Calculated properties

Formula & Symmetry & Case & Theory & Remark & Result & experiment \\
\hline
Sn2CGe & R3m & - & PET-OMat-S (machine-learned potential) & - & lowest optical phonon at the zone centre (negative if imaginary) 62.09 cm⁻¹ & - \\
ordered Ta$_{0.5}$Nb$_{0.5}$O$_{2}$ & P-42$_{1}$m & - & LDA & - & density of states within about 0.4 eV of the Fermi level 0.442 states/eV per atom & - \\
Ta4WTiC6 & C2/m & +2.4% biaxial strain in the (100) plane & r²SCAN & - & density of states within about 0.4 eV of the Fermi level 0.323 states/eV per atom; energy relative to the unstrained cell 23.82 meV/atom; mean in-plane stress, positive in tension 14.40 GPa & - \\
ordered Cd$_{0.75}$Hg$_{0.25}$Se$_{0.75}$Te$_{0.25}$ & P3m1 & - & r²SCAN & - & volume 30.6 Å³/atom & - \\
CaI$_{2}$ & Pnnm & - & LDA & - & hole mass (harmonic mean over directions) 0.586 m_e & - \\
ordered BaZr$_{0.5}$Ti$_{0.5}$O$_{3}$ & Pmm2 & -0.8% [100] uniaxial strain & GGA-PBEsol & - & lattice constant a 4.070 Å; lattice constant b 8.125 Å; lattice constant c 4.170 Å; density 6.138 g/cm³; mean distance to the nearest neighbour 2.136 Å; shortest distance from O to its first shell of neighbours 1.824 Å & - \\
In$_{4}$AlGaSe$_{3}$S$_{3}$ & Cm & - & PBE+D3(BJ) & - & hole mass (harmonic mean over directions) 0.428 m_e & - \\
ZrO2 & P42/nmc & - & HSE06@PBE & - & calculated smallest direct gap 6.192 eV & ZrO2 (tetragonal, P42/nmc): smallest direct gap = 5.87 eV (film, nanostructure, 5 nm layers in Al2O3 nanolaminate, Al2O3 absorption subtracted, optical transmission and reflection) \\
Sn$_{2}$WCrS$_{8}$ & Pmm2 & - & LDA & doubtful: the cells may differ in a second way, such as a distortion that only some of them made, so their differences needn't come from the stated change & density of states within about 0.4 eV of the Fermi level 0.371 states/eV per atom & - \\
ordered HgSe$_{0.25}$Te$_{0.75}$ & R-3m & - & PET-OMAD-S (machine-learned potential) & - & lowest optical phonon at the zone centre (negative if imaginary) -41.59 cm⁻¹ & - \\
YZrPt4 & F-43m & at 5 GPa & SevenNet-l3i5 (machine-learned potential) & - & volume 18.0 Å³/atom & - \\
open-framework Si (Si24) & - & -2.4% [010] uniaxial strain & GGA-PBE & - & volume 21.7 Å³/atom & unstrained Si (Fd-3m): volume = 20.02 Å³/atom (298 K, diffraction) \\
PbTiO$_{3}$ & R3m & with the lattice vectors of BaTiO$_{3}$ & LDA & - & calculated band gap 2.19 eV & - \\
La$_{2}$ScLuO$_{6}$ & Pm & +0.5% [001] uniaxial strain & GGA-PBE & - & volume 14.8 Å³/atom & - \\
PbTiO$_{2}$S & Pmm2 & - & GGA-PBEsol & - & energy of formation -1.83 eV/atom & - \\
V2O5 & Pbam & at 10 GPa & PW91 & - & volume 10.8 Å³/atom & V2O5 (Pmmn) at ambient pressure: volume = 12.65 Å³/atom (diffraction) \\